{"formula": "Sc7In3N2", "sg": "Cmmm, No. 65", "xc": "Boltzmann equation in r2SCAN", "fractional contribution of intermode tunnelling to κ_ph at T = 300 K from the phonon Boltzmann equation in r2SCAN [%]": 2.36, "r2SCAN BTE mode-averaged phonon linewidth normalized by frequency at 300 K [%]": 0.73}
{"formula": "ZnAlSbTe", "sg": "R3m, No. 160", "xc": "Boltzmann equation in r2SCAN", "fractional contribution of intermode tunnelling to κ_ph at T = 300 K from the phonon Boltzmann equation in r2SCAN [%]": 0.27, "κ_L anisotropy (max/min) at 300 K from the r²SCAN phonon BTE": 1.12, "smallest eigenvalue of the κ_L tensor at 300 K (r2SCAN-BTE) [W/(m K)]": 14.41, "r2SCAN average phonon linewidth-to-frequency ratio at 300 K [%]": 0.7, "κ_l,avg at T = 300 K (r²SCAN) [W/(m K)]": 15.56}
{"formula": "AlGeO3", "sg": "P-31m", "xc": "Boltzmann equation in r2SCAN", "fractional contribution of intermode tunnelling to κ_ph at T = 300 K from the phonon Boltzmann equation in r2SCAN [%]": 1.26, "lattice thermal conductivity anisotropy κ_max/κ_min at 300 K (r2SCAN)": 1.53, "r2SCAN phonon thermal conductivity κ_ph in the direction of poorest heat conduction at 300 K [W/(m K)]": 33.17, "r2SCAN average phonon linewidth-to-frequency ratio at 300 K [%]": 0.6, "orientation-averaged phonon thermal conductivity at 300 K from r²SCAN Boltzmann transport calculations [W/(m K)]": 44.82}
{"formula": "MgIn10O16", "sg": "R3m", "xc": "Boltzmann equation in r2SCAN", "fractional contribution of intermode tunnelling to κ_ph at T = 300 K from the phonon Boltzmann equation in r2SCAN [%]": 6.61, "κ_L anisotropy (max/min) at 300 K from the r²SCAN phonon BTE": 1.37, "smallest eigenvalue of the κ_L tensor at 300 K (r2SCAN-BTE) [W/(m K)]": 5.78, "r2SCAN BTE mode-averaged phonon linewidth normalized by frequency at 300 K [%]": 1.56, "orientation-averaged phonon thermal conductivity at 300 K from r²SCAN Boltzmann transport calculations [W/(m K)]": 7.21, "direction-averaged κ_L (r2SCAN, 300 K, 20 nm grains) [W/(m K)]": 2.22}
{"formula": "Ba2ZnO3", "sg": "C2/c, No. 15", "xc": "Boltzmann equation in r2SCAN", "fractional contribution of intermode tunnelling to κ_ph at T = 300 K from the phonon Boltzmann equation in r2SCAN [%]": 20.53, "κ_L anisotropy (max/min) at 300 K from the r²SCAN phonon BTE": 1.22, "r2SCAN phonon thermal conductivity κ_ph in the direction of poorest heat conduction at 300 K [W/(m K)]": 1.79, "r2SCAN BTE mode-averaged phonon linewidth normalized by frequency at 300 K [%]": 4.07, "orientation-averaged phonon thermal conductivity at 300 K from r²SCAN Boltzmann transport calculations [W/(m K)]": 1.94}
{"formula": "Li2CuSb", "sg": "F-43m, No. 216", "xc": "Boltzmann equation in r2SCAN", "fractional contribution of intermode tunnelling to κ_ph at T = 300 K from the phonon Boltzmann equation in r2SCAN [%]": 5.95, "κ_L anisotropy (max/min) at 300 K from the r²SCAN phonon BTE": 1.00, "smallest eigenvalue of the κ_L tensor at 300 K (r2SCAN-BTE) [W/(m K)]": 3.88, "r2SCAN BTE mode-averaged phonon linewidth normalized by frequency at 300 K [%]": 3.16, "κ_l,avg at T = 300 K (r²SCAN) [W/(m K)]": 3.88}
{"formula": "chalcopyrite silver gallium telluride", "xc": "Boltzmann equation in r2SCAN+rVV10", "fractional contribution of intermode tunnelling to κ_ph at T = 300 K from the phonon Boltzmann equation in r2SCAN [%]": 5.78, "κ_L anisotropy (max/min) at 300 K from the r²SCAN phonon BTE": 1.03, "smallest eigenvalue of the κ_L tensor at 300 K (r2SCAN-BTE) [W/(m K)]": 1.53, "r2SCAN BTE mode-averaged phonon linewidth normalized by frequency at 300 K [%]": 3.31, "r²SCAN+rVV10 κ_l,avg at T = 300 K [W/(m K)]": 1.56, "lab value": "thermal conductivity 1 W/(m K) (chalcopyrite, 300 K)"}
{"formula": "SrZnAsF", "sg": "P4/nmm, No. 129", "xc": "Boltzmann equation in r2SCAN", "fractional contribution of intermode tunnelling to κ_ph at T = 300 K from the phonon Boltzmann equation in r2SCAN [%]": 4.00, "κ_L anisotropy (max/min) at 300 K from the r²SCAN phonon BTE": 1.63, "smallest eigenvalue of the κ_L tensor at 300 K (r2SCAN-BTE) [W/(m K)]": 2.99, "r2SCAN BTE mode-averaged phonon linewidth normalized by frequency at 300 K [%]": 2.20, "orientation-averaged phonon thermal conductivity at 300 K from r²SCAN Boltzmann transport calculations [W/(m K)]": 4.24, "direction-averaged κ_L (r2SCAN, 300 K, 20 nm grains) [W/(m K)]": 2.08}
{"formula": "MoTe2", "sg": "R3m", "xc": "Boltzmann equation in r2SCAN+rVV10", "remark": "relaxed again to a volume 12% larger than its try's", "fractional contribution of intermode tunnelling to κ_ph at T = 300 K from the phonon Boltzmann equation in r2SCAN [%]": 0.11, "κ_L anisotropy (max/min) at 300 K from the r²SCAN phonon BTE": 12.39, "smallest eigenvalue of the κ_L tensor at 300 K (r2SCAN-BTE) [W/(m K)]": 2.09, "r2SCAN BTE mode-averaged phonon linewidth normalized by frequency at 300 K [%]": 0.40, "orientation-averaged phonon thermal conductivity at 300 K from r²SCAN Boltzmann transport calculations [W/(m K)]": 17.95, "lab value": "MoTe2 (P63/mmc): thermal conductivity 19 W/(m K) (single crystal, in the basal plane, 300 K, beam-offset TDTR)"}
{"formula": "Ca2Mn3O8", "sg": "C2/m, No. 12", "xc": "Boltzmann equation in r2SCAN", "fractional contribution of intermode tunnelling to κ_ph at T = 300 K from the phonon Boltzmann equation in r2SCAN [%]": 2.12, "r2SCAN BTE mode-averaged phonon linewidth normalized by frequency at 300 K [%]": 0.89}
{"formula": "Sr4ZrN4", "sg": "P-1", "xc": "Boltzmann equation in r2SCAN", "fractional contribution of intermode tunnelling to κ_ph at T = 300 K from the phonon Boltzmann equation in r2SCAN [%]": 12.86, "κ_L anisotropy (max/min) at 300 K from the r²SCAN phonon BTE": 1.22, "smallest eigenvalue of the κ_L tensor at 300 K (r2SCAN-BTE) [W/(m K)]": 2.71, "r2SCAN BTE mode-averaged phonon linewidth normalized by frequency at 300 K [%]": 3.02, "orientation-averaged phonon thermal conductivity at 300 K from r²SCAN Boltzmann transport calculations [W/(m K)]": 2.99}
{"formula": "SiSb", "sg": "C2/m", "xc": "Boltzmann equation in r2SCAN+D4", "fractional contribution of intermode tunnelling to κ_ph at T = 300 K from the phonon Boltzmann equation in r2SCAN [%]": 0.00, "orientation-averaged phonon thermal conductivity at 300 K from r²SCAN Boltzmann transport calculations [W/(m K)]": 12.33, "r2SCAN+vdW average phonon linewidth-to-frequency ratio at 300 K [%]": 0.4, "smallest eigenvalue of the κ_L tensor at 300 K (r2SCAN-BTE) [W/(m K)]": 1.83, "lattice thermal conductivity anisotropy κ_max/κ_min at 300 K (dispersion-corrected r2SCAN)": 13.6}
{"formula": "HgZnSeS", "sg": "R3m, No. 160", "xc": "Boltzmann equation in r2SCAN+rVV10", "fractional contribution of intermode tunnelling to κ_ph at T = 300 K from the phonon Boltzmann equation in r2SCAN [%]": 5.00, "κ_L anisotropy (max/min) at 300 K from the r²SCAN phonon BTE": 2.33, "smallest eigenvalue of the κ_L tensor at 300 K (r2SCAN-BTE) [W/(m K)]": 0.87, "r2SCAN BTE mode-averaged phonon linewidth normalized by frequency at 300 K [%]": 5.30, "r²SCAN+rVV10 κ_l,avg at T = 300 K [W/(m K)]": 1.6}
{"formula": "alpha-vanadium pentoxide", "sg": "Pmmn, No. 59", "xc": "Boltzmann equation in r2SCAN+rVV10", "fractional contribution of intermode tunnelling to κ_ph at T = 300 K from the phonon Boltzmann equation in r2SCAN [%]": 5.62, "κ_L anisotropy (max/min) at 300 K from the r²SCAN phonon BTE": 2.95, "minimum over directions of the lattice thermal conductivity (LTC) at 300 K using r²SCAN with a dispersion correction [W/(m K)]": 3.68, "r2SCAN BTE mode-averaged phonon linewidth normalized by frequency at 300 K [%]": 2.40, "orientation-averaged phonon thermal conductivity at 300 K from r²SCAN Boltzmann transport calculations [W/(m K)]": 6.88, "lab value": "thermal conductivity 4.4 W/(m K) (298 K)"}
{"formula": "rock-salt magnesium sulfide", "sg": "Fm-3m, No. 225", "xc": "Boltzmann equation in r2SCAN", "fractional contribution of intermode tunnelling to κ_ph at T = 300 K from the phonon Boltzmann equation in r2SCAN [%]": 1.19, "κ_L anisotropy (max/min) at 300 K from the r²SCAN phonon BTE": 1.00, "smallest eigenvalue of the κ_L tensor at 300 K (r2SCAN-BTE) [W/(m K)]": 17.02, "r2SCAN BTE mode-averaged phonon linewidth normalized by frequency at 300 K [%]": 1.33, "orientation-averaged phonon thermal conductivity at 300 K from r²SCAN Boltzmann transport calculations [W/(m K)]": 17.02}
{"formula": "Zn3MoN4", "sg": "Pmn21", "xc": "Boltzmann equation in r2SCAN", "fractional contribution of intermode tunnelling to κ_ph at T = 300 K from the phonon Boltzmann equation in r2SCAN [%]": 0.83, "κ_L anisotropy (max/min) at 300 K from the r²SCAN phonon BTE": 1.21, "smallest eigenvalue of the κ_L tensor at 300 K (r2SCAN-BTE) [W/(m K)]": 28.99, "r2SCAN BTE mode-averaged phonon linewidth normalized by frequency at 300 K [%]": 1.08, "κ_l,avg at T = 300 K (r²SCAN) [W/(m K)]": 31.5}
{"formula": "SrBiO3", "sg": "P21/c", "xc": "Boltzmann equation in r2SCAN", "fractional contribution of intermode tunnelling to κ_ph at T = 300 K from the phonon Boltzmann equation in r2SCAN [%]": 28.95, "κ_L anisotropy (max/min) at 300 K from the r²SCAN phonon BTE": 1.09, "smallest eigenvalue of the κ_L tensor at 300 K (r2SCAN-BTE) [W/(m K)]": 1.82, "r2SCAN BTE mode-averaged phonon linewidth normalized by frequency at 300 K [%]": 5.59, "orientation-averaged phonon thermal conductivity at 300 K from r²SCAN Boltzmann transport calculations [W/(m K)]": 1.90}
{"formula": "TaI2Br2", "sg": "Immm, No. 71", "xc": "Boltzmann equation in r2SCAN+rVV10", "fractional contribution of intermode tunnelling to κ_ph at T = 300 K from the phonon Boltzmann equation in r2SCAN [%]": 3.31, "κ_L anisotropy (max/min) at 300 K from the r²SCAN phonon BTE": 6.91, "smallest eigenvalue of the κ_L tensor at 300 K (r2SCAN-BTE) [W/(m K)]": 0.56, "r2SCAN BTE mode-averaged phonon linewidth normalized by frequency at 300 K [%]": 1.48, "orientation-averaged phonon thermal conductivity at 300 K from r²SCAN Boltzmann transport calculations [W/(m K)]": 1.72}
{"formula": "Li6ZnO4", "sg": "P42/nmc, No. 137", "xc": "Boltzmann equation in r2SCAN", "fractional contribution of intermode tunnelling to κ_ph at T = 300 K from the phonon Boltzmann equation in r2SCAN [%]": 12.29, "κ_L anisotropy (max/min) at 300 K from the r²SCAN phonon BTE": 1.10, "smallest eigenvalue of the κ_L tensor at 300 K (r2SCAN-BTE) [W/(m K)]": 5.64, "r2SCAN BTE mode-averaged phonon linewidth normalized by frequency at 300 K [%]": 2.65, "κ_l,avg at T = 300 K (r²SCAN) [W/(m K)]": 5.83}
{"formula": "InSiO3", "sg": "P-31m, No. 162", "xc": "Boltzmann equation in r2SCAN", "fractional contribution of intermode tunnelling to κ_ph at T = 300 K from the phonon Boltzmann equation in r2SCAN [%]": 1.38, "κ_L anisotropy (max/min) at 300 K from the r²SCAN phonon BTE": 1.52, "r2SCAN phonon thermal conductivity κ_ph in the direction of poorest heat conduction at 300 K [W/(m K)]": 19.1, "r2SCAN BTE mode-averaged phonon linewidth normalized by frequency at 300 K [%]": 0.89, "orientation-averaged phonon thermal conductivity at 300 K from r²SCAN Boltzmann transport calculations [W/(m K)]": 25.63}
{"formula": "LiCdBO3", "sg": "P-1", "xc": "Boltzmann equation in r2SCAN", "fractional contribution of intermode tunnelling to κ_ph at T = 300 K from the phonon Boltzmann equation in r2SCAN [%]": 4.10, "κ_L anisotropy (max/min) at 300 K from the r²SCAN phonon BTE": 1.77, "smallest eigenvalue of the κ_L tensor at 300 K (r2SCAN-BTE) [W/(m K)]": 4.37, "r2SCAN BTE mode-averaged phonon linewidth normalized by frequency at 300 K [%]": 2.61, "κ_l,avg at T = 300 K (r²SCAN) [W/(m K)]": 6.1}
{"formula": "BeAs2", "sg": "I4122", "xc": "Boltzmann equation in r2SCAN+rVV10", "fractional contribution of intermode tunnelling to κ_ph at T = 300 K from the phonon Boltzmann equation in r2SCAN [%]": 0.65, "lattice thermal conductivity anisotropy κ_max/κ_min at 300 K (dispersion-corrected r2SCAN)": 1.2, "minimum over directions of the lattice thermal conductivity (LTC) at 300 K using r²SCAN with a dispersion correction [W/(m K)]": 9.76, "r2SCAN+vdW average phonon linewidth-to-frequency ratio at 300 K [%]": 1.2, "orientation-averaged phonon thermal conductivity at 300 K from r²SCAN Boltzmann transport calculations [W/(m K)]": 10.41}
{"formula": "wolframite-type scandium tantalate", "xc": "Boltzmann equation in r2SCAN", "fractional contribution of intermode tunnelling to κ_ph at T = 300 K from the phonon Boltzmann equation in r2SCAN [%]": 4.09, "κ_L anisotropy (max/min) at 300 K from the r²SCAN phonon BTE": 1.76, "smallest eigenvalue of the κ_L tensor at 300 K (r2SCAN-BTE) [W/(m K)]": 6.75, "r2SCAN BTE mode-averaged phonon linewidth normalized by frequency at 300 K [%]": 1.58, "κ_l,avg at T = 300 K (r²SCAN) [W/(m K)]": 9.45}
{"formula": "Li3VSe4", "sg": "P-43m, No. 215", "xc": "Boltzmann equation in r2SCAN+rVV10", "fractional contribution of intermode tunnelling to κ_ph at T = 300 K from the phonon Boltzmann equation in r2SCAN [%]": 17.27, "κ_L anisotropy (max/min) at 300 K from the r²SCAN phonon BTE": 1.00, "smallest eigenvalue of the κ_L tensor at 300 K (r2SCAN-BTE) [W/(m K)]": 1.00, "r2SCAN BTE mode-averaged phonon linewidth normalized by frequency at 300 K [%]": 6.05, "r²SCAN+rVV10 κ_l,avg at T = 300 K [W/(m K)]": 1}